DFT results

crystal & symmetry & case & theory & remark & result & measured \\
\hline
NiSi & P6_3/mmc & atoms initially in the NiAs-type arrangement & MACE-MPA-0 (machine-learned potential) & - & formation energy -0.40 eV atom⁻¹ & NiSi (Pnma): formation enthalpy -85.3 kJ/mol, or -0.442 eV/atom (298 K) \\
InGa2AlSe6 & Cm & - & SevenNet-0 (machine-learned potential) & doubtful: it relaxed to a cell whose proportions differ from the given one's by over 8% & volume per atom 27.6 Å³ per atom & - \\
Hf2V & P-3m1 & - & PET-OMat-S (machine-learned potential) & without LO-TO splitting & maximum zone-center phonon frequency (no LO-TO splitting) 294 cm-1 & - \\
PbTiI6 & R3 & - & PET-OMat-S+D3(BJ) (machine-learned potential) & - & Hill shear modulus 6.73 GPa; aggregate Young's modulus Y (VRH) 16.99 GPa; C11 22.60 GPa; C12 8.42 GPa; C13 6.45 GPa; C33 20.03 GPa & - \\
CoNi2Pd3 & C2/m & -1.5% strain applied along the [001] axis & DFT (PBEsol) & - & density of states N(E) averaged over approximately EF ± 0.2 eV 1.241 states/eV per atom; spin polarization ratio near the Fermi energy -75.39 %; largest single-site spin moment (m_max) 1.912 μ_B & - \\
PbSeSnTe & P4/mmm & 2 GPa & DFT (PBE) & - & volume per atom 30.9 Å³ per atom & - \\
C3Si & P-4m2 & - & DFT-LDA & - & Debye characteristic temperature from elastic data 1502 K & - \\
AsP & - & nanosheet, ε_biax = -0.75% in plane & DFT (PBEsol) & - & strain-induced change in total energy 1.187 meV per atom; mean normal membrane stress (tension positive) -0.634 N/m & - \\
As2W & C2/m & - & r2SCAN meta-GGA & - & density 10.84 g/cm^3; mean distance to the closest neighbouring atom 2.544 Å; a 9.076 Å; cell parameter along the b axis 3.350 Å; unit cell dimension c 7.719 Å; β angle of the conventional unit cell 119.4 deg & a = 9.085, b = 3.318, c = 7.69 Å (powder, X-ray diffraction, on the paper's own axes) \\
AlAs2Ga3N2 & Cmm2 & -1% (001) biaxial strain & PBE+D3 & - & volume per atom 16.5 Å³ per atom & - \\
CNb2 & P-3m1 & -1% (0001) biaxial strain & WC & - & density of states N(E) averaged over approximately EF ± 0.2 eV 0.452 states/eV per atom & - \\
NiSi4Ti3 & Pm & +0.75% strain applied along the [001] axis & r2SCAN meta-GGA & - & density of states N(E) averaged over approximately EF ± 0.2 eV 0.540 states/eV per atom & - \\
IrP3 & Im-3 & on the lattice of IrAs3 & r2SCAN meta-GGA & - & mean distance to the closest neighbouring atom 2.406 Å; P-site bond length averaged over the 4 nearest neighbours 2.464 Å & - \\
LuO8ScTa2 & P2 & - & DFT (PBE) & - & density 7.979 g/cm^3; mean distance to the closest neighbouring atom 1.976 Å; a 4.919 Å; cell parameter along the b axis 5.776 Å; unit cell dimension c 5.203 Å; β angle of the conventional unit cell 92.14 deg & - \\
Mn & Im-3m & - & DFT (PBE) & not the ground state & density of states N(E) averaged over approximately EF ± 0.2 eV 2.044 states/eV per atom; average electron speed at the Fermi level 2.645 10⁵ m/s; spin polarization ratio near the Fermi energy 50.53 %; Hill shear modulus 57.03 GPa; aggregate Young's modulus Y (VRH) 159.0 GPa; C11 264.5 GPa & Mn (I-43m): shear modulus 80 GPa; Mn (cubic): Young's modulus 201 GPa \\
Ge2HfO5Zn & P3m1 & - & HSE06@PBE & - & calculated band gap 2.05 eV & - \\